First-principles data

When orthorhombic Li2Th2Si3 (#63) is calculated with r2SCAN meta-GGA, the B_0 is 87 GPa.
When trigonal Al2B (#164) (spin-orbit: if heavy) is calculated with r2SCAN meta-GGA, the Allen-Dynes logarithmic average frequency ω_ln (r2SCAN, any SOC correction included) is 28.6 meV, the intrinsic London penetration depth from r²SCAN, with any correction for spin-orbit coupling is 25 nm, the ξ_0 (clean limit, r2SCAN + any SOC correction) is 851 nm, the relative spread of the superconducting gap over the Fermi surface (r2SCAN, with any SOC correction) is 56 % and the λ⟨ω²⟩ (r2SCAN, with any SOC correction) is 675 meV².
When monoclinic Cs3AlBi2 (#14) (temperature: 300) is calculated with r²SCAN+rVV10, the κ_L along the highest-κ direction at 300 K (r2SCAN, BTE) is 0.26 W/mK, the average lattice thermal conductivity κ_L at 300 K without isotope scattering (Boltzmann transport equation, r2SCAN) is 0.22 W/mK, the 4-phonon to total scattering rate ratio for heat-carrying modes (phonon BTE, r2SCAN, 300 K) is 13.7 %, the mean free path above which phonons carry half of the heat at 300 K (Boltzmann transport, r²SCAN) is 10.1 nm, the phononic thermal conductivity κ_ph parallel to the crystallographic a axis at 300 K from the BTE at the r2SCAN level is 0.25 W/mK and the κ_lat,b (300 K, BTE, r2SCAN) is 0.20 W/mK.
When monoclinic TiNbS4 (001) (#10) is calculated with r²SCAN+rVV10, the vacuum work function is 5.6 eV.
We ran r2SCAN meta-GGA on A15 Ti3Ir and found that its V/N is 16 Å3/atom. Experimentally, Ti3Ir (Pm-3n) has a volume of 15.71 Å³/atom (diffraction).
We ran r²SCAN+rVV10 on rhombohedral ZnGa4P4S (#160) (temperature: 300) and found that its κ_L along the highest-κ direction at 300 K (r2SCAN, BTE) is 42.89 W/mK, its average lattice thermal conductivity κ_L at 300 K without isotope scattering (Boltzmann transport equation, r2SCAN) is 42.58 W/mK, its 4-phonon to total scattering rate ratio for heat-carrying modes (phonon BTE, r2SCAN, 300 K) is 12.5 %, its mean free path above which phonons carry half of the heat at 300 K (Boltzmann transport, r²SCAN) is 566.9 nm, its phononic thermal conductivity κ_ph parallel to the crystallographic a axis at 300 K from the BTE at the r2SCAN level is 42.89 W/mK and its κ_lat,b (300 K, BTE, r2SCAN) is 42.89 W/mK.
We ran r2SCAN meta-GGA on triclinic CaLa(O2)2F (#1) and found that its ρ is 4.73 g cm⁻³, its energy above the convex hull of competing phases is 116 meV/atom and its cohesion energy is 5.21 eV atom⁻¹.
We ran HSE06 hybrid DFT on monoclinic ZnSiSbAs (#9) and found that its theoretical band gap is 1.4 eV.
When the (111) surface of PdIn (Pm-3m) is calculated with r2SCAN meta-GGA, the surface energy is 1.0 J m⁻².
When tetragonal Ce2CdN2Se2 (#137) is calculated with r²SCAN's bands fitted to HSE06's (with spin-orbit coupling), the HSE06+SOC band gap of the bands used is 1.74 eV.
We ran r2SCAN meta-GGA on the (110) surface of Ba2ScIrO6 (Fm-3m) and found that its surface energy is 1.4 J m⁻².
When tetragonal ordered MgSn0.5Ge0.5Sb2 (114) (#82) is calculated with r2SCAN meta-GGA (remark: may be polar), the surface energy is 0.6 J m⁻².